First-principles data

rhombohedral silver calcium lead chloride Ag$_2$CaPbCl$_6$ in R3 | vdW-DF3-opt2 | cell volume per atom 26.3 A^3/atom
tetragonal cesium silver chloride Cs$_2$AgCl$_7$ in I4/mmm, +1.6% strain applied along the [001] axis | MACE-MPA-0 (machine-learned potential) | cell volume per atom 34.6 A^3/atom
Na7TaO6 in R3 | r2SCAN+D3(BJ)-ATM | cell volume per atom 12.8 A^3/atom
InBNP in P3m1, at 7.5 GPa | LAK | cell volume per atom 13.6 A^3/atom
orthorhombic nickel monosilicide in Pnma | PET-OMat-S (machine-learned potential) | cell volume per atom 12.1 A^3/atom [measured: volume = 12.15 Å³/atom (diffraction)]
Mg4Se3Te in Cm, -1% uniaxial strain along [010] | r²SCAN | cell volume per atom 28.0 A^3/atom
In4Al2N3P3 in C222 | r2SCAN+rVV10 | cell volume per atom 18.1 A^3/atom
trigonal GeGaAsSe in P3m1 | rev-vdW-DF2 | cell volume per atom 24.6 A^3/atom
rhombohedral calcium lanthanum tantalum oxide Ca$_2$LaTaO$_6$ in R$\bar{3}$, at p = 20 GPa | WC | cell volume per atom 12.7 A^3/atom
LiTiTe2 in P-3m1 | GAM | cell volume per atom 25.3 A^3/atom
tetragonal HfNbPd intermetallic in P4/nmm | r²SCAN | cell volume per atom 18.1 A^3/atom
Hf3MoW2N6 in R32 | BEEF-vdW | cell volume per atom 12.8 A^3/atom
rhombohedral zinc molybdenum fluoride ZnMoF$_6$ in R$\bar{3}$ | SevenNet-0 (machine-learned potential) | cell volume per atom 14.9 A^3/atom
zinc-blende ZnS in F$\bar{4}$3m, (111) in-plane biaxial strain of -0.5% | GGA-PBEsol | cell volume per atom 19.0 A^3/atom [measured: unstrained ZnS (F-43m): volume = 19.09 Å³/atom (diffraction)]
tetragonal lithium zinc scandium selenide LiZn$_2$ScSe$_4$ in I$\bar{4}$2m, at p = 0.5 GPa | GGA-PBEsol | cell volume per atom 23.6 A^3/atom
monoclinic ordered Ga$_2$Se$_{2.5}$S$_{0.5}$ in Cm | HSE06+D3(BJ) | cell volume per atom 21.8 A^3/atom
Ca2Co2BSi in Immm, -2% biaxial strain in the (100) plane | r²SCAN | cell volume per atom 17.3 A^3/atom
tetragonal La$_2$SrIn intermetallic in P4/mmm | r2SCAN+SOC | cell volume per atom 36.6 A^3/atom
orthorhombic V$_2$TaSn intermetallic in Cmcm, (001) in-plane biaxial strain of -0.75% | HSE | cell volume per atom 15.9 A^3/atom
cubic LaAgZnIn intermetallic in F$\bar{4}$3m | MACE-MPA-0 (machine-learned potential) | cell volume per atom 23.1 A^3/atom
rhombohedral Ba$_2$Au$_3$ intermetallic in R$\bar{3}$m | DFT-LDA | cell volume per atom 29.1 A^3/atom
hexagonal scandium carbide ScC$_2$ in P6/mmm | PET-OMAD-S (machine-learned potential) (remark: doubtful: it relaxed to a cell whose proportions differ from the given one's by over 8%) | cell volume per atom 8.3 A^3/atom
Cs2RbK3TeS2Se3 in P1 | r²SCAN | cell volume per atom 39.4 A^3/atom
monoclinic Hg$_2$SiGeTe$_2$ in Pm | rVV10 | cell volume per atom 29.2 A^3/atom
rhombohedral silver scandium chloride Ag$_3$ScCl$_6$ in R$\bar{3}$ | MACE-MPA-0 (machine-learned potential) | cell volume per atom 24.8 A^3/atom
tetragonal lithium bismuth sulfide Li$_3$BiS$_4$ in I$\bar{4}$2m | r2SCAN+SOC | cell volume per atom 22.4 A^3/atom
MnIr8 in I4/mmm | r²SCAN | cell volume per atom 14.1 A^3/atom
orthorhombic YCu$_2$Ag$_2$Zn$_2$ intermetallic in Imm2 | PET-OMat-S (machine-learned potential) | cell volume per atom 16.8 A^3/atom
CuPt-ordered InSb$_{0.5}$As$_{0.5}$ | optB88-vdW | cell volume per atom 32.8 A^3/atom
orthorhombic barium strontium oxide Ba$_2$SrO$_3$ in Immm, -1.5% strain applied along the [010] axis | r²SCAN | cell volume per atom 19.8 A^3/atom
TiGaSi in Cmcm, -1.2% biaxial strain in the (001) plane | r²SCAN | cell volume per atom 14.7 A^3/atom
monoclinic In$_5$PN$_2$Sb$_2$ in C2/m | HSE | cell volume per atom 20.3 A^3/atom